{"compound": "Nb3Co4Zn", "space_group": "No. 166", "method": "r2SCAN meta-GGA", "magnetic moment [μB per atom]": 0.6}
{"compound": "Sc2Ga2AlN5", "space_group": "No. 160", "method": "EV93", "average electronic part of the relative permittivity": 8.074, "static refractive index n(0) averaged over directions": 2.841, "optical birefringence (extraordinary minus ordinary)": -0.053}
{"compound": "SiS2", "space_group": "Pna21", "experiment": "SiS2 (orthorhombic, Ibam): density 2.02 g/cm³", "method": "r2SCAN meta-GGA", "length of lattice vector a [Å]": 5.886, "b-axis lattice constant [Å]": 7.792, "length of lattice vector c [Å]": 5.797, "density [g/cc]": 2.304, "average distance from each atom to its closest neighbor [Å]": 2.129}
{"compound": "LaFeF6", "space_group": "No. 225", "system": "(110)-plane biaxial strain: +1.6%", "method": "HSE06 hybrid DFT", "volume [Å³ per atom]": 20}
{"compound": "cadmium metastannate", "space_group": "No. 161", "method": "TM", "volume [Å³ per atom]": 13}
{"compound": "InAu2Sb", "space_group": "No. 6", "system": "uniaxial strain ∥ [010]: +1.5%", "method": "rev-vdW-DF2", "DOS near EF (about ±0.2 eV) [states/eV per atom]": 0.414, "mean Fermi velocity ⟨vF⟩ [10⁵ m/s]": 8.711, "energy relative to the unstrained structure [meV/atom]": 0.782, "uniaxial stress (tension positive) [GPa]": 0.531}
{"compound": "NiAg2Sn2", "space_group": "No. 187", "method": "DFT (PBEsol)", "volume [Å³ per atom]": 19}
{"compound": "indium niobate", "space_group": "No. 63", "experiment": "InNbO4 (P2/c): highest zone-centre phonon 817 cm⁻¹ (powder, Raman spectroscopy)", "method": "DFT (PBEsol)", "remark": "without LO-TO splitting", "highest Γ-point phonon frequency [1/cm]": 895}
{"compound": "OsGa3", "space_group": "No. 136", "method": "PET-OMAD-S (machine-learned potential)", "volume [Å³ per atom]": 18}
{"compound": "LiO2Cl", "space_group": "No. 63", "system": "at p = 3 GPa", "method": "DFT-LDA", "lowest Γ-point phonon frequency excluding acoustic modes (imaginary reported as negative) [1/cm]": 78.29}
{"compound": "CsRbTe", "space_group": "No. 129", "method": "r2SCAN meta-GGA", "CBM effective mass [m_e]": 0.33}
{"compound": "Al3PBi2", "space_group": "No. 156", "method": "vdW-DF3-opt1", "formation energy from the elements [eV per atom]": -0.1}
{"compound": "InAlBP3", "space_group": "No. 8", "system": "at the lattice parameters of InAlBAs3", "method": "HSE06 hybrid DFT", "calculated smallest valence-to-conduction band gap at the same k-point [eV]": 1.600}
{"compound": "Cs2SrMnI4Br2", "space_group": "No. 139", "method": "DFT (PBEsol)", "remark": "doubtful", "CBM effective mass [m_e]": 1.57}
{"compound": "Zn4Si", "space_group": "Im-3m", "method": "AM05", "DOS near EF (about ±0.2 eV) [states/eV per atom]": 0.276}
{"compound": "BeMgCd2TeSe3", "space_group": "No. 8", "method": "r2SCAN-L", "volume [Å³ per atom]": 26}
{"compound": "TaTiCN", "space_group": "No. 31", "method": "HSE06 hybrid DFT", "DOS near EF (about ±0.2 eV) [states/eV per atom]": 0.202}
{"compound": "tetragonal PbTiO3", "space_group": "P4mm", "system": "+3% biaxial strain in the (110) plane", "method": "DFT-LDA", "energy relative to the unstrained structure [meV/atom]": 14.16, "direction-averaged in-plane stress σip (positive for tension) [GPa]": 5.986}
{"compound": "CaRuZn2", "space_group": "No. 123", "method": "DFT-LDA", "DOS near EF (about ±0.2 eV) [states/eV per atom]": 0.515, "mean Fermi velocity ⟨vF⟩ [10⁵ m/s]": 3.001}
{"compound": "W5MoN6", "space_group": "P3m1", "method": "rMS-RPBEl", "formation energy from the elements [eV per atom]": 0.2}
{"compound": "RbNiBiF6", "space_group": "No. 143", "method": "r2SCAN+rVV10", "remark": "doubtful: it relaxed to a cell whose proportions differ from the given one's by over 8%", "magnetic moment [μB per atom]": 0.2}
{"compound": "WCo2Cu", "space_group": "No. 139", "method": "DFT (PBEsol)", "DOS near EF (about ±0.2 eV) [states/eV per atom]": 0.551, "mean Fermi velocity ⟨vF⟩ [10⁵ m/s]": 3.887, "shear modulus (VRH average) [GPa]": 118.9, "VRH Young's modulus [GPa]": 312.4, "C11 [GPa]": 367.2, "C12 [GPa]": 223.5}
{"compound": "BaAu2GaGe", "space_group": "No. 119", "system": "(110)-plane biaxial strain: -1.5%", "method": "r2SCAN meta-GGA", "length of lattice vector a [Å]": 4.640, "length of lattice vector c [Å]": 10.68, "density [g/cc]": 9.736, "average distance from each atom to its closest neighbor [Å]": 2.805, "min. Ge–1NN distance [Å]": 2.624, "longest Ge–neighbour distance in the first coordination sphere [Å]": 2.624}
{"compound": "RbZn5", "space_group": "No. 191", "method": "DFT (PBEsol)", "lowest Γ-point phonon frequency excluding acoustic modes (imaginary reported as negative) [1/cm]": 68.68, "basal-plane ρe-ph at 300 K [μΩ-cm]": 76.77, "phonon-limited resistivity along the c axis at 300 K [μΩ-cm]": 16.21, "total EPC strength λ": 1.391, "electronic mean free path ℓ at 300 K [nm]": 3.573}
{"compound": "BaScLiSSe2", "space_group": "No. 63", "system": "(100)-plane biaxial strain: -1%", "method": "GW (G0W0 from r2SCAN)", "calculated band-gap energy [eV]": 2.5}
{"compound": "BaSrSn4As4", "space_group": "No. 10", "method": "rVV10", "remark": "without LO-TO splitting", "highest Γ-point phonon frequency [1/cm]": 183}
{"compound": "SrMgS2O8", "space_group": "No. 148", "system": "(0001)-plane biaxial strain: -1.5%", "method": "vdW-DF3-opt1", "energy relative to the unstrained structure [meV/atom]": 2.559, "direction-averaged in-plane stress σip (positive for tension) [GPa]": -2.275}
{"compound": "Sc3SeS", "space_group": "No. 10", "system": "at the lattice parameters of In3SeS", "method": "SevenNet-0 (machine-learned potential)", "remark": "without LO-TO splitting", "highest Γ-point phonon frequency [1/cm]": 289}
{"compound": "Li2Al", "space_group": "C2/m", "method": "r2SCAN+SOC", "DOS near EF (about ±0.2 eV) [states/eV per atom]": 0.288}
{"compound": "KRhSe2", "space_group": "No. 160", "system": "(0001)-plane biaxial strain: +1.5%", "method": "r2SCAN meta-GGA", "calculated band-gap energy [eV]": 1.0}
{"compound": "Pb3Mg2S5", "space_group": "No. 166", "method": "r2SCAN meta-GGA", "calculated smallest valence-to-conduction band gap at the same k-point [eV]": 1.452}
{"compound": "RaSrSTe", "space_group": "No. 160", "system": "uniaxial strain ∥ [0001]: +2%", "method": "r2SCAN+rVV10", "energy relative to the unstrained structure [meV/atom]": 1.996, "uniaxial stress (tension positive) [GPa]": 0.913}